{"compound": "tetragonal ordered Hf0.5Ti0.5O2(001) slab", "space_group": "P-42_1m", "system": "18.5-Å-thick slab", "method": "PBEsol", "electron affinity (EA) [eV]": 2.67}
{"compound": "orthorhombic GeS", "space_group": "Pnma", "system": "two-dimensional structure, 4 layers thick", "measured": "GeS (Pnma): electron affinity = 4.11 eV (photoemission ionisation energy minus band gap)", "method": "vdW-DF", "electron affinity (EA) [eV]": 3.58}
{"compound": "trigonal ordered Ga0.5Al0.5N", "space_group": "P3m1", "method": "RPBE", "computed largest gap near EF [eV]": 2.947, "computed ε(lowest unoccupied) − ε(highest occupied) [eV]": 2.947}
{"compound": "CsGeCl3", "space_group": "P21/m", "method": "PBEsol", "average distance between Cs and its 10 nearest neighbours [Å]": 3.603}
{"compound": "hexagonal NbSSe", "space_group": "P-6m2", "system": "neutral sulfur on the selenium site (S(Se)), 24-site supercell", "method": "PBE+D3(BJ)", "remark": "doubtful", "electronic density of states near the Fermi level (within about 0.4 eV) [states/eV per atom]": 0.697}
{"compound": "triclinic PbPt2O4", "space_group": "P-1", "system": "silver-for-platinum substitution (Ag(Pt)) (site 3 of 4), on 1 of 8 sublattice sites", "method": "PBE", "electronic density of states near the Fermi level (within about 0.4 eV) [states/eV per atom]": 0.336}
{"compound": "tetragonal GaTlSe2(100) slab", "space_group": "I4/mcm", "system": "7.8-Å-thick slab", "method": "LDA", "electron affinity (EA) [eV]": 5.14}
{"compound": "rhombohedral ordered InSe0.5S0.5", "space_group": "R3m", "method": "LDA", "remark": "doubtful: it includes the strain energy of another functional's geometry", "E_form [eV atom⁻¹]": -0.53}
{"compound": "orthorhombic AgNa4Cl5", "space_group": "Immm", "method": "PBE", "length of lattice vector a [Å]": 4.021, "cell parameter along the b axis [Å]": 5.660, "unit-cell edge length c [Å]": 19.97}
{"compound": "rhombohedral ordered W0.5Mo0.5B2", "space_group": "R3m", "system": "selenium-for-boron substitution (Se(B)) (site 2 of 4), on 1 of 16 sublattice sites", "method": "r2SCAN", "electronic density of states near the Fermi level (within about 0.4 eV) [states/eV per atom]": 0.235}
{"compound": "rhombohedral Cs6OBr3Cl", "space_group": "R-3c", "method": "SevenNet-0 (machine-learned potential)", "polycrystalline shear modulus in the Voigt-Reuss-Hill approximation [GPa]": 5.05, "Hill-averaged Young's modulus [GPa]": 13.14, "elastic stiffness c11 [GPa]": 17.89, "elastic stiffness c12 [GPa]": 7.92, "elastic stiffness c13 [GPa]": 6.81, "elastic stiffness c33 [GPa]": 19.36}
{"compound": "Hf3S4Se2", "system": "neutral sulfur on the selenium site (S(Se)) (site 1 of 2) in a sheet, 27-atom supercell, referenced to the pure elements", "method": "PBEsol", "remark": "doubtful: it includes the strain energy of another functional's geometry", "formation energy [eV]": -0.50}